Calculated properties

With r²SCAN, we obtain for WRePt2 (No. 25) a density ρ of 21.02 g/cm3, a signed distance to the hull of all other phases (positive above) of 126 meV/atom, an E_coh per atom of 6.90 eV/atom and a N(EF) of 0.58 per eV per atom. Calculations on MgMoO4 (No. 2) with HSE06 yield a calculated smallest direct gap of 5.89 eV. When MgMoO4 (C2/m) is measured, the band gap is 4.97 eV (single crystal, optical absorption edge).